First-principles data

RPBE+D3 predicts that a sheet of BiSbSeTe2 (R3m) (3 layers) (remark: doubtful) has an electron affinity (EA) of 4.4 eV. TPSS predicts that tetragonal Pb2SSe(100) (P4/nmm, no. 129) (4.3 Å film) has an electron affinity (EA) of 3.0 eV. HSE06@PBE gives the (110) surface of zinc-blende CdSe (F-43m) (4.4 Å film) an electron affinity (EA) of 3.7 eV. In the lab, CdSe (hexagonal, P63mc) shows an electron affinity of 4.95 eV. rev-vdW-DF2 gives a two-dimensional structure of S5SeW3 (remark: doubtful) an electron affinity (EA) of 4.1 eV. DFT-LDA gives a (001)-oriented film of potassium fluoride (about 14 Å thick) an electron affinity (EA) of 1.1 eV. DFT (PBE) predicts that orthorhombic calcium carbide(001) (Cmcm, no. 63) (9.5 Å film) has an electron affinity (EA) of 2.0 eV. r2SCAN meta-GGA gives the (11-20) surface of CuPt-ordered InGaSb2 (R3m) (9.1 Å film) an electron affinity (EA) of 4.0 eV. HSE06 hybrid DFT predicts that the (010) surface of TiSiO4 (Cmmm) (15.9 Å film) has an electron affinity (EA) of 6.2 eV. rev-vdW-DF2 predicts that orthorhombic CsHgSe3Y(110) (Cmcm, no. 63) (12.2 Å film) has an electron affinity (EA) of 3.3 eV. PBE+D3(BJ) gives the (11-20) surface of Cd3S2Se (P3m1) (8.5 Å film) an electron affinity (EA) of 4.4 eV. r2SCAN+D3(BJ) gives a two-dimensional structure of rhombohedral GaInSSe (R3m, no. 160) (4 layers) (remark: doubtful) an electron affinity (EA) of 5.7 eV. PBE0@PBE gives a two-dimensional structure of Ge2STe an electron affinity (EA) of 2.8 eV. DFT (PBE) gives the (001) surface of CsI (Fm-3m) (3.8 Å film) an electron affinity (EA) of 1.5 eV. Experiment gives CsI (Pm-3m) an electron affinity of 0.1 eV. DFT (PBEsol) predicts that tetragonal zirconia(100) (P42/nmc, no. 137) (3.6 Å film) has an electron affinity (EA) of 2.8 eV. Experiment gives ZrO2 (phase not stated) an electron affinity of 2.5 eV. vdW-DF-C09 gives LiNbO3-type lithium tantalate(11-20) (7.7 Å film) an electron affinity (EA) of 4.0 eV. HSE06 hybrid DFT predicts that thortveitite-type indium germanate(110) (10.6 Å film) has an electron affinity (EA) of 5.5 eV. PBE0@PBE predicts that β-germanium nitride(0001) (4.6 Å film) has an electron affinity (EA) of 5.1 eV. DFT (PBEsol) predicts that zinc selenide(110) (17.9 Å film) has an electron affinity (EA) of 4.1 eV. When the (110) surface of ZnSe (F-43m) is measured, the electron affinity is 4.12 eV ((110) face, photoemission ionisation energy minus band gap). DFT-LDA gives a two-dimensional structure of monoclinic Bi2Sb4Se6Te3 (C2/m, no. 12) (2 layers) an electron affinity (EA) of 4.9 eV. r2SCAN meta-GGA gives a (010)-oriented film of lanthanum borate (about 8 Å thick) an electron affinity (EA) of 2.5 eV. MS2 predicts that a two-dimensional structure of monoclinic Bi2SbScSe2Te4 (Pm, no. 6) (2 layers) has an electron affinity (EA) of 4.5 eV. PW91 predicts that rhombohedral GeSi3(11-20) (R3m, no. 160) (5.8 Å film, hydrogen-capped) has an electron affinity (EA) of 3.4 eV. HSE06@PBE predicts that tetragonal AsIn2P(110) (I-42d, no. 122) (8.4 Å film) has an electron affinity (EA) of 3.7 eV. DFT (PBE) gives the (110) surface of HfZrO4 (I41/a) (7.1 Å film) an electron affinity (EA) of 2.2 eV.